{"formula": "Br2 I1 N3 Ti3", "sg": "Pmmn, No. 59", "case": "NSP calculation", "xc": "r2SCAN+rVV10", "mean atomic volume [Å3/atom]": 19.2}
{"formula": "iron(III) oxide-hydroxide (FeO(OH))", "sg": "P2_13, No. 198", "experimental value": "FeO(OH) (Pnma): formation enthalpy -560.8 kJ/mol (powder, 298.15 K, acid-solution calorimetry)", "xc": "r2SCAN+U", "enthalpy of formation [eV atom⁻¹]": -1.38}
{"formula": "Cl6 Mo1 Tl1", "sg": "Cm, No. 8", "xc": "HSE06", "calculated bandgap energy [eV]": 1.29}
{"formula": "B1 La1 Rh1", "sg": "P6_3/mmc, No. 194", "xc": "PBE", "net spin moment [μB/atom]": 0.00}
{"formula": "Cs1 F4 U1", "sg": "Pnma, No. 62", "xc": "r2SCAN", "enthalpy of formation [eV atom⁻¹]": -3.66}
{"formula": "Fe3 In1 V2", "sg": "P-3m1, No. 164", "xc": "PBEsol", "enthalpy of formation [eV atom⁻¹]": -0.05}
{"formula": "Cr1 Li1 Na1 O4", "sg": "I2_12_12_1, No. 24", "xc": "r2SCAN", "enthalpy of formation [eV atom⁻¹]": -2.07}
{"formula": "B1 N5 Sr2", "sg": "R-3m, No. 166", "xc": "r2SCAN", "r2SCAN-calculated ε_inf": 3.11}
{"formula": "B4 Co4 La1 Lu1", "sg": "P4/mmm, No. 123", "xc": "r2SCAN", "enthalpy of formation [eV atom⁻¹]": -0.49}
{"formula": "KSbO3", "sg": "I4132", "xc": "r2SCAN", "enthalpy of formation [eV atom⁻¹]": -1.65}
{"formula": "As1 Ru1 Se1", "sg": "P2_13, No. 198", "xc": "r2SCAN", "enthalpy of formation [eV atom⁻¹]": -0.27}
{"formula": "RbLi2YF6", "sg": "Pmn21", "xc": "r2SCAN", "net spin moment [μB/atom]": 0.00}
{"formula": "Co3 Ge2 Mo3 P1", "sg": "P-62m, No. 189", "xc": "PBE", "largest atomic magnetic moment [μB]": 0.52, "Js [T]": 0.22, "absolute DOS spin polarization at EF [%]": 23, "lowest energy among non-FM spin configurations, referenced to FM [meV per magnetic atom]": 5}
{"formula": "SrLuCuS3", "sg": "Cmcm", "xc": "HSE06", "calculated bandgap energy [eV]": 2.23}
{"formula": "3R-silver cobaltite", "xc": "PBE", "bulk elastic modulus [GPa]": 161}
{"formula": "Cr1 Mn2 O6", "sg": "P4_2/mnm, No. 136", "xc": "r2SCAN+U", "shear elastic modulus [GPa]": 125, "modulus of elasticity [GPa]": 321}
{"formula": "Ca1 I1 Mn1 N1", "sg": "P-3m1, No. 164", "xc": "r2SCAN+rVV10", "net spin moment [μB/atom]": 0.00}
{"formula": "Ba2 Si1 Te4", "sg": "P2_1/m, No. 11", "xc": "HSE06", "calculated lowest direct bandgap [eV]": 1.23}
{"formula": "antiperovskite Mg3AsN", "xc": "HSEsol", "enthalpy of formation [eV atom⁻¹]": -0.87}
{"formula": "Co1 Na2 O6 Te1", "sg": "R3, No. 146", "xc": "r2SCAN+U", "density [g/cm3]": 4.63, "signed distance to the hull of all other phases (positive above) [meV per atom]": 10}
{"formula": "BaSrFe2O6", "sg": "R-3m", "xc": "PBE+U", "net spin moment [μB/atom]": 0.50}
{"formula": "Pr4Be3Si3B6", "sg": "Amm2", "xc": "PBE", "bulk elastic modulus [GPa]": 111}
{"formula": "C2H3N2Cl2", "sg": "P-1, No. 2", "xc": "r2SCAN+D4", "mean atomic volume [Å3/atom]": 13.6}
{"formula": "F6 Mn1 Ta1", "sg": "P-1, No. 2", "xc": "r2SCAN+U", "density [g/cm3]": 4.91, "signed distance to the hull of all other phases (positive above) [meV per atom]": 75}
{"formula": "Al2 Ba1 Ge2", "sg": "I4/mmm, No. 139", "xc": "PBE", "enthalpy of formation [eV atom⁻¹]": -0.41}
{"formula": "CsNbI6", "sg": "F-43m", "xc": "r2SCAN+rVV10", "density [g/cm3]": 4.46, "signed distance to the hull of all other phases (positive above) [meV per atom]": 48, "cohesive energy of the solid [eV atom⁻¹]": 2.85}
{"formula": "Cs3Mn2Fe4As6", "sg": "Immm", "xc": "PBE", "enthalpy of formation [eV atom⁻¹]": -0.32}
{"formula": "CaMn2B6", "sg": "Immm", "xc": "PBE", "shear elastic modulus [GPa]": 153, "modulus of elasticity [GPa]": 363}
{"formula": "rubidium hexafluoroplumbate(IV) (Rb2PbF6)", "sg": "P-3m1, No. 164", "xc": "HSE06", "calculated lowest direct bandgap [eV]": 5.67}
{"formula": "Mn6 Na5 O36 Pd12", "sg": "Cm, No. 8", "xc": "r2SCAN+U", "remark": "the magnetic order is undecided", "net spin moment [μB/atom]": 0.12}
{"formula": "cadmium dihydroxide (Cd(OH)2)", "sg": "Cmc2_1, No. 36", "experimental value": "Cd(OH)2 (P-3m1): band gap 4.45 eV (nanostructure, 40 nm, optical absorption)", "xc": "HSE06", "calculated bandgap energy [eV]": 3.18}
{"formula": "O2 Pt1 Rb1 Tl1", "sg": "Imm2, No. 44", "xc": "HSE06", "calculated lowest direct bandgap [eV]": 1.73, "density [g/cm3]": 9.20}